First-principles data

When BaSr2S3 [No. 164] is calculated with GGA-PBEsol, the volume is 28.3 Å³/atom.
When an ultrathin sheet of ordered W0.5Mo0.5Se2 is calculated with PET-MAD-S 1.6 (machine-learned potential), the formation energy is -0.59 eV/atom.
We ran GGA-PBE on ZrNb3 [No. 65] (+2.4% biaxial strain in the (001) plane) and found that its density of states within about 0.2 eV of the Fermi level is 1.555 states/eV per atom, its mean Fermi velocity is 3.547 10⁵ m/s, its energy relative to the unstrained cell is 6.572 meV/atom and its mean in-plane stress, positive in tension is 2.784 GPa.
When Ga6P3As2Sb [No. 1] is calculated with r²SCAN, the formation energy is -0.41 eV/atom.
When ordered Cs0.5Rb0.5I [No. 164] is calculated with MACE-MPA-0 (machine-learned potential) (remark: without LO-TO splitting), the highest zone-center phonon is 75 cm-1.
When ZnTiO3 [No. 33] (-1.5% biaxial strain in the (001) plane) is calculated with rigid-ion Morse (force field) (remark: doubtful), the volume is 9.8 Å³/atom.
We ran SevenNet-l3i5+D3(BJ) (machine-learned potential) on In2AlAsSb2 [P3m1] (at 4 GPa) and found that its volume is 28.8 Å³/atom.
We ran GGA-PBE on ordered Hg0.5Mg0.5S [No. 156] (+2% uniaxial strain along [0001]) and found that its volume is 25.2 Å³/atom.
We ran rev-vdW-DF2 on rock-salt LaSe (at 1.5 GPa) and found that its volume is 27.9 Å³/atom. In the lab, LaSe (Fm-3m) at ambient pressure shows a volume of 27.82 Å³/atom (diffraction).
We ran GGA-PBEsol on OsPAs [Pmn21] (at 6 GPa) and found that its volume is 15.2 Å³/atom.
When Cr3Ag2Se6O18 [No. 2] is calculated with PBE+U, the lattice constant a is 5.013 Å, the lattice constant b is 9.164 Å and the lattice constant c is 10.86 Å.
We ran r²SCAN+D3(BJ) on HgBe3S2Se2 [No. 25] and found that its calculated band gap is 1.83 eV.
We ran rev-vdW-DF2 on beta-SnF2 [No. 19] (-1% uniaxial strain along [100]) and found that its lattice constant a is 4.625 Å, its lattice constant b is 5.411 Å, its lattice constant c is 8.238 Å, its density is 5.048 g/cm³, its mean distance to the nearest neighbour is 2.147 Å and its shortest distance from Sn to its first shell of neighbours is 2.141 Å. Experimentally, SnF2 (P212121) has a = 4.989, b = 5.139, c = 8.478 Å (diffraction, on the paper's own axes). Experimentally, unstrained SnF2 (C2/c) has a density of 4.85 g/cm³ (293 K).
We ran GW (G₀W₀@PBE) on TlInClBr [No. 99] (+2% uniaxial strain along [001]) (remark: doubtful: the step to a band edge, which was taken from another method's bands, may not hold here) and found that its calculated band gap is 2.95 eV.
We ran LDA on GaAlN2 [R3m] (+1% biaxial strain in the (0001) plane) and found that its calculated smallest direct gap is 2.803 eV.
We ran GGA-PBEsol on CaCdF4 [No. 123] (+1.6% biaxial strain in the (100) plane) (remark: without LO-TO splitting) and found that its highest zone-center phonon is 382 cm-1.